First-principles data

PBEsol+D3(BJ) gives Sb at the Ge position in Ca5GaGe2 (I4/mcm) (on 1 of 8 sublattice sites) a near-Fermi-level density of states (DOS, window half-width ≈ 0.4 eV) of 0.606 states/eV per atom.
r²SCAN+D4 gives the (010) facet of Mg2AgInS4 (Cm) (thickness t = 6.1 Å) an E_vac − E_VBM of 5.5 eV.
HSE06 gives the (11-20) facet of RbAmO2F2 (R-3m) (thickness t = 8.5 Å) (remark: doubtful: it includes the strain energy of another functional's geometry) a surface energy γ of 0.3 J m⁻².
WC predicts that the (10-10) facet of Pt5Al (P-62m) (thickness t = 8.3 Å) has a near-Fermi-level density of states (DOS, window half-width ≈ 0.2 eV) of 1.192 states/eV per atom.
HSE06 gives the (100) surface of KEuPdO3 (C2/m) (12.6 Å film) an E_vac − E_VBM of 3.9 eV.
PBEsol predicts that Au at the P position (site 4 of 5) in beryllium diphosphide (C2/c) (on 1 of 32 sublattice sites) has a ΔE_sub of 1.4 eV.
PBEsol predicts that a neutral Mg vacancy (site 2 of 2) in Mg3La4 (Cmmm) (28-atom cell) has a near-Fermi-level density of states (DOS, window half-width ≈ 0.4 eV) of 1.388 states/eV per atom.
r²SCAN gives Ag substituting for Cu in Pd4Cu (I4/mmm) (1 in 5) a ΔE_sub of 0.4 eV.
r²SCAN predicts that LiRuO3 (Pnma) has a length of lattice vector a of 5.178 angstrom, a unit-cell parameter b of 7.270 angstrom, a c-axis length of 4.991 angstrom, a D_calc of 5.515 g/cm³, a mean NN distance of 1.924 angstrom and a shortest interatomic contact of 1.919 angstrom.
r²SCAN predicts that Ti3CuAg2Al9 (R3) has a volume of 17 Å^3/atom.
As measured, NiMoO4 (C2/m) has an ordered moment of 1.62 μB (for Ni, 1.5 K, neutron powder diffraction). LDA+U predicts that α-NiMoO4 (C2/m) has a largest local magnetic moment (spin contribution) of 1.757 μB.
r²SCAN gives the (100) facet of Y2Sc2AlN5 (C2/m) (thickness t = 4.7 Å) (remark: doubtful) an E_vac − EF of 3.0 eV.
PBEsol predicts that the (010) facet of ordered Sc0.75In0.25N (Pmmn) (thickness t = 11.3 Å) has a surface energy γ of 1.2 J m⁻².
r²SCAN gives a slab cut parallel to the (010) plane of barium magnesium tetrafluoride (roughly 7 angstroms thick) a CBM depth below vacuum of 1.1 eV.
OFR2 predicts that Zn substituting for Ga in Y2Ir3Ga (P63/mmc) (1 in 6) has a near-Fermi-level density of states (DOS, window half-width ≈ 0.4 eV) of 0.666 states/eV per atom.
v2-sregTM predicts that Pb at the Pd position (site 1 of 2) in Fe5PtPd2Ni2 (P4mm) (dopant: Pb, 25%) has a near-Fermi-level density of states (DOS, window half-width ≈ 0.4 eV) of 0.758 states/eV per atom, a spin polarisation of the electronic states near the Fermi level of -57.58 %, a cell spin magnetic moment of 32.68 μB and a largest local magnetic moment (spin contribution) of 2.974 μB.